Calculated properties

Crystal; Symmetry; Case; Method; Remark; Result; measured
In8Te2Se5S; -; 2D sheet, in-plane uniaxial ε = -3%, ⊥ shortest lattice translation; PBE+D3(BJ); -; electron effective mass 0.19 m₀; -
OsSbS; P21/c; -; PBEsol; -; volume 18.4 Å³/atom; -
tetragonal HfTi3O8; I-42m, tetragonal; cell parameters taken from HfZr3O8; HSEsol; -; theoretical energy gap 3.48 eV; -
Cu; Fm-3m; -; MACE-MPA-0 (machine-learned potential); -; "Voigt–Reuss–Hill shear modulus 45.76 GPa; polycrystalline Young's modulus (Hill) 122.9 GPa; c11 157.6 GPa; c12 117.4 GPa; c44 78.57 GPa; isotropic Poisson ratio (VRH) 0.343"; shear modulus = 46.4 GPa (fcc), Young's modulus = 117 GPa (bulk material), C11 = 168 GPa (single crystal, 300 K), C12 = 121.4 GPa (single crystal, 300 K), C44 = 75 GPa (from elastic measurements), Poisson's ratio = 0.36 (>99.95% purity)
orthorhombic LiAgF2; Pmn21, orthorhombic; -; PBE; -; volume 13.5 Å³/atom; -
orthorhombic PtPdSi2; Pmn21, orthorhombic; -2% [100] uniaxial strain; LDA; -; "lattice parameter along the a axis 3.457 Å; b lattice parameter 5.576 Å; unit cell dimension c 6.007 Å; crystallographic density D_x 10.26 g/cm^3; mean nearest-neighbour distance 2.419 Å; shortest center-to-vertex distance in the Pd coordination polyhedron 2.413 Å"; -
rhombohedral AuGaTe2; R3m, rhombohedral; -; PBE; -; lowest zone-center optical phonon frequency (negative if imaginary) 45.66 cm-1; -
monoclinic La2NiSnO6; P21/c, monoclinic; (001) in-plane biaxial strain of +1.5%; PBE+U; -; largest single-site spin moment (m_max) 1.735 μB; -
orthorhombic HfZrTi2Si4; Pmmm, orthorhombic; external pressure of 5 GPa; rSCAN; -; average DOS within approximately ±0.2 eV of the Fermi level 0.498 states/eV per atom; -
tetragonal BaSrTiRuO6; P4mm, tetragonal; -; LDA; doubtful; largest single-site spin moment (m_max) 0.001 μB; -
TiPO4; Cmcm; +1% biaxial strain in the (010) plane, other dimensions held; r²SCAN; doubtful; average DOS within approximately ±0.4 eV of the Fermi level 0.211 states/eV per atom; -
hexagonal close-packed Ru; -; -; PBE; -; "crystallographic density D_x 12.20 g/cm^3; mean nearest-neighbour distance 2.658 Å; lattice parameter along the a axis 2.722 Å; unit cell dimension c 4.287 Å; average distance from the Ru site to its 12 nearest neighbors 2.690 Å"; density = 12.3 g/cm³ (hcp, 300 K), a = 2.706 Å (hexagonal, 293 K)
rhombohedral YLuO3; R32, rhombohedral; -; vdW-DF-cx; -; E_form -3.77 eV per atom; -
trigonal CaZn3O4; P3m1, trigonal; -; PBEsol; -; lowest zone-center optical phonon frequency (negative if imaginary) 47.06 cm-1; -
monoclinic Sc2InAlN4; P2/m, monoclinic; -; PBE; -; theoretical energy gap 1.45 eV; -
IrCo3Si4; Pm; -; PBE; -; average distance from the Co site to its 10 nearest neighbors 2.533 Å; -
trigonal Se2MoO9; P-3m1, trigonal; -; BLYP; -; lowest zone-center optical phonon frequency (negative if imaginary) -406.4 cm-1; -
Pb2HfTiO6; P4mm; at 5 GPa; PW91; -; volume 13.2 Å³/atom; -
rhombohedral BaPtO2; R-3m, rhombohedral; -; MACE-MPA-0 (machine-learned potential); doubtful: it relaxed to a cell whose proportions differ from the given one's by over 8%; volume 24.1 Å³/atom; -
cubic CsPbF3; -; (001) in-plane biaxial strain of +1.5%; PET-OMAD-S (machine-learned potential); -; "E(ε) − E(0) 2.950 meV per atom; direction-averaged in-plane stress σ_ip (positive for tension) 1.362 GPa"; -
HfTi3N4; C2/m; -; GFN1-xTB (tight binding); -; volume 9.4 Å³/atom; -
tetragonal Pb2FeNbO6; P4/mmm, tetragonal; -; SevenNet-l3i5 (machine-learned potential); -; volume 13.3 Å³/atom; -
Ti2TaNbRu4; Pmmm; -; PET-MAD-S 1.6 (machine-learned potential); without LO-TO splitting; maximum zone-center phonon frequency (no LO-TO splitting) 273 cm-1; -
trigonal SnSi2Ge3; P3m1, trigonal; -; PBE; -; "lattice parameter along the a axis 4.097 Å; unit cell dimension c 10.07 Å; crystallographic density D_x 4.453 g/cm^3; mean nearest-neighbour distance 2.458 Å"; -